DFT results

Compound, Space group, System, Functional, Remark, Result, measured
CuSiP2, "I-42d, No. 122", under biaxial strain of +1.2% in the (001) plane, DFT (PBE), -, mean density of states in a window of roughly ±0.2 eV centred on EF 0.571 states/eV per atom; E_strain 1.628 meV atom⁻¹; avg. in-plane stress (+ = tension) 1.220 GPa, -
Mn2ScSb2, "P-3m1, No. 164", -, PW91, -, mean density of states in a window of roughly ±0.2 eV centred on EF 0.822 states/eV per atom; highest spin magnetic moment among all atomic sites 3.235 μ_B, -
B2 InPd, -, -, DFT (PBEsol), -, mean density of states in a window of roughly ±0.2 eV centred on EF 0.349 states/eV per atom; average Fermi velocity 10.24 10⁵ m/s, -
L12 Fe3Ge, -, -, DFT (PBEsol), -, mean density of states in a window of roughly ±0.2 eV centred on EF 0.750 states/eV per atom; average Fermi velocity 2.438 10⁵ m/s; spin polarization ratio near the Fermi energy -62.51 %; Hill-averaged shear modulus GH 74.96 GPa; E_Hill 201.1 GPa; stiffness matrix element C11 261.6 GPa, -
ordered W0.5Mo0.5Si2, "Cmmm, No. 65", under biaxial strain of +3% in the (100) plane, rSCAN, -, mean density of states in a window of roughly ±0.2 eV centred on EF 0.078 states/eV per atom, -
Ag3Cu3Sn2, Pmm2, +0.75% biaxial strain in the (001) plane, DFT (PBEsol), -, mean density of states in a window of roughly ±0.2 eV centred on EF 0.257 states/eV per atom; E_strain 0.446 meV atom⁻¹; avg. in-plane stress (+ = tension) 0.752 GPa, -
Cr2Te2P, -, isolated sheet, WC, not the ground state, mean density of states in a window of roughly ±0.2 eV centred on EF 0.596 states/eV per atom; spin polarization ratio near the Fermi energy 48.92 %; highest spin magnetic moment among all atomic sites 2.474 μ_B, -
SbFeO3, "R3m, No. 160", "uniaxial strain ∥ [1-100]: +4.5%, transverse dimensions constant", DFT-LDA, -, mean density of states in a window of roughly ±0.2 eV centred on EF 0.699 states/eV per atom; spin polarization ratio near the Fermi energy -67.13 %; highest spin magnetic moment among all atomic sites 2.244 μ_B; E_strain 14.71 meV atom⁻¹; σ_uniaxial (tensile > 0) 9.039 GPa, -
CuMgCaO3, "Imm2, No. 44", under 8 GPa pressure, rSCAN, -, mean density of states in a window of roughly ±0.2 eV centred on EF 0.112 states/eV per atom, -
niobium(IV) selenide, -, isolated sheet, SCAN, -, mean density of states in a window of roughly ±0.2 eV centred on EF 0.876 states/eV per atom, -
W2TaN3, "P-6m2, No. 187", under biaxial strain of +2% in the (0001) plane, DFT (PBE), -, mean density of states in a window of roughly ±0.2 eV centred on EF 0.436 states/eV per atom; E_strain 15.45 meV atom⁻¹; avg. in-plane stress (+ = tension) 11.92 GPa, -
NbTa2TiC4, "Cm, No. 8", under biaxial strain of +1.5% in the (010) plane, DFT (PBE), -, mean density of states in a window of roughly ±0.2 eV centred on EF 0.321 states/eV per atom; E_strain 9.786 meV atom⁻¹; avg. in-plane stress (+ = tension) 9.236 GPa, -
ordered Zr0.5Ti0.5Si0.5Ge0.5, "Pmm2, No. 25", -, DFT (PBE), -, mean density of states in a window of roughly ±0.2 eV centred on EF 0.520 states/eV per atom; average Fermi velocity 3.671 10⁵ m/s, -
ordered Pt2Ge1.5Si1.5, "P-6m2, No. 187", -, DFT (r2SCAN), -, mean density of states in a window of roughly ±0.2 eV centred on EF 0.319 states/eV per atom, -
Ni2FeMn, "Pmmm, No. 47", under biaxial strain of -2% in the (100) plane, DFT (PBEsol), -, mean density of states in a window of roughly ±0.2 eV centred on EF 0.991 states/eV per atom; spin polarization ratio near the Fermi energy -34.35 %; highest spin magnetic moment among all atomic sites 3.171 μ_B, -
B2 AuTi, -, -, TPSS, -, mean density of states in a window of roughly ±0.2 eV centred on EF 1.028 states/eV per atom; average Fermi velocity 2.952 10⁵ m/s; spin polarization ratio near the Fermi energy 16.95 %; highest spin magnetic moment among all atomic sites 0.760 μ_B, "AuTi (orthorhombic Pmma): ordered moment 0.15 μB (for Ti, neutron diffraction)"
monoclinic titanium(II) oxide, "C2/m, No. 12", under biaxial strain of -2% in the (001) plane, PBEsol+U, "doubtful: the average over energy may be far from the value at the Fermi level itself, and can even change the other way", mean density of states in a window of roughly ±0.2 eV centred on EF 0.274 states/eV per atom, -
VW4N5, "I4/m, No. 87", -, DFT (PBE), -, mean density of states in a window of roughly ±0.2 eV centred on EF 0.528 states/eV per atom; spin polarization ratio near the Fermi energy 55.46 %; highest spin magnetic moment among all atomic sites 1.656 μ_B, -
Au2PdInSn4, P2/m, -0.75% biaxial strain in the (001) plane, WC, -, mean density of states in a window of roughly ±0.2 eV centred on EF 0.426 states/eV per atom, -
InAgAu3, "P3m1, No. 156", under biaxial strain of -2% in the (0001) plane, PBE+D3, -, mean density of states in a window of roughly ±0.2 eV centred on EF 0.333 states/eV per atom; avg. in-plane stress (+ = tension) -0.944 GPa, -
Ag2SeP, "R-3m, No. 166", -, DFT (PBE), -, mean density of states in a window of roughly ±0.2 eV centred on EF 0.536 states/eV per atom; average Fermi velocity 6.747 10⁵ m/s, -
BiFeSrBaO6, "F-43m, No. 216", uniaxial [110] strain of +1%, DFT (r2SCAN), not the ground state; doubtful, mean density of states in a window of roughly ±0.2 eV centred on EF 0.050 states/eV per atom; spin polarization ratio near the Fermi energy 47.10 %, -
NbHfSeSTe2, -, isolated sheet, DFT (PBEsol), doubtful, mean density of states in a window of roughly ±0.2 eV centred on EF 0.645 states/eV per atom, -
CoPtO2, "R-3m, No. 166", uniaxial [0001] strain of +1%, DFT (PBEsol), doubtful, mean density of states in a window of roughly ±0.2 eV centred on EF 0.168 states/eV per atom, -